{"formula": "TiInN2", "sg": "P4/mmm", "case": "on the lattice of HfTiN2", "xc": "LDA", "elastic Debye temperature [K]": 642.7}
{"formula": "B2 MgAu", "sg": "Pm-3m", "xc": "GGA-PBE", "elastic Debye temperature [K]": 220.6}
{"formula": "BaCaZr2O6", "sg": "Pmm2", "xc": "GGA-PBEsol", "elastic Debye temperature [K]": 485.1}
{"formula": "trigonal InGaN2", "sg": "P3m1, #156", "xc": "PBE+D4", "elastic Debye temperature [K]": 454.9}
{"formula": "rocksalt indium monophosphide", "sg": "Fm-3m, #225", "xc": "GFN1-xTB (tight binding)", "elastic Debye temperature [K]": 353.5, "experiment": "InP (zincblende, F-43m): Debye temperature 321 K (300 K)"}
{"formula": "orthorhombic Si2CSn", "sg": "Pmm2, #25", "xc": "PET-OMat-S (machine-learned potential)", "elastic Debye temperature [K]": 324.1}
{"formula": "orthorhombic RuGa2", "sg": "Fddd, #70", "case": "in the RuAl2 lattice", "xc": "r²SCAN", "elastic Debye temperature [K]": 460.6, "experiment": "unstrained RuGa2 (orthorhombic TiSi2 type, Fddd): Debye temperature 450 K (ceramic, from elastic constants, ultrasonic pulse echo)"}
{"formula": "trigonal LiInS2 (lithium indium disulfide)", "sg": "P3m1, #156", "xc": "GGA-PBEsol", "elastic Debye temperature [K]": 240.1}
{"formula": "InGa3As3Sb", "sg": "Amm2", "xc": "GGA-PBEsol", "remark": "doubtful", "elastic Debye temperature [K]": 277.6}
{"formula": "tetragonal GaNbO4 (gallium orthoniobate)", "sg": "I-4m2, #119", "xc": "GGA-PBEsol", "elastic Debye temperature [K]": 445.8}
{"formula": "orthorhombic CdMgSSe", "sg": "Pmm2, #25", "xc": "GGA-PBE", "elastic Debye temperature [K]": 233.6}
{"formula": "trigonal HfZrCN", "sg": "P3m1, #156", "xc": "GGA-PBEsol", "elastic Debye temperature [K]": 568.3}
{"formula": "trigonal CsLi3S2", "sg": "P-3m1, #164", "xc": "WC", "elastic Debye temperature [K]": 157.5}
{"formula": "monoclinic MoCrAs4", "sg": "P2, #3", "xc": "PET-OMat-S (machine-learned potential)", "elastic Debye temperature [K]": 375.8}
{"formula": "CrN", "sg": "I4/mmm", "xc": "GGA-PBEsol", "elastic Debye temperature [K]": 765.9}
{"formula": "Al4As3Sb", "sg": "Amm2", "case": "on the lattice of Ga4As3Sb", "xc": "GGA-PBEsol", "elastic Debye temperature [K]": 348.5}
{"formula": "orthorhombic PbGe9", "sg": "Imm2, #44", "xc": "GFN1-xTB (tight binding)", "elastic Debye temperature [K]": 258.3}
{"formula": "LiPSe2", "sg": "Cc", "xc": "PET-OMAD-S+D3(BJ) (machine-learned potential)", "elastic Debye temperature [K]": 297.4}
{"formula": "orthorhombic TaNb3N4", "sg": "Pmm2, #25", "xc": "GGA-PBE", "elastic Debye temperature [K]": 729.7}
{"formula": "hcp Ag", "sg": "P63/mmc", "case": "started as hcp", "xc": "EAM (force field)", "elastic Debye temperature [K]": 241.1, "experiment": "Ag (Fm-3m): Debye temperature 225 K (bulk)"}
{"formula": "rhombohedral SrSi2 (strontium disilicide)", "sg": "R-3m, #166", "xc": "GGA-PBEsol", "elastic Debye temperature [K]": 411.9, "experiment": "SrSi2 (P4332): Debye temperature 380 K (polycrystal, from elastic constants, quoted from Hashimoto et al.)"}
{"formula": "WP", "sg": "I41md", "xc": "GGA-PBE", "elastic Debye temperature [K]": 427.1, "experiment": "WP (Pnma): Debye temperature 472 K (single crystal, calorimetric, low-temperature specific heat)"}
{"formula": "bcc elemental iron", "xc": "LDA", "elastic Debye temperature [K]": 553.5, "experiment": "Debye temperature 467 K (bulk Fe, approximate value)"}
{"formula": "orthorhombic InScN2", "sg": "Pna2_1, #33", "xc": "PET-MAD-S 1.6 (machine-learned potential)", "elastic Debye temperature [K]": 411.3}